How well do first-principles methods describe CsTaPS6 (P21/c)?

Volume: calculated: r2SCAN+rVV10 26.14 Å³/atom | expt.: 26.44 Å³/atom (293 K, diffraction)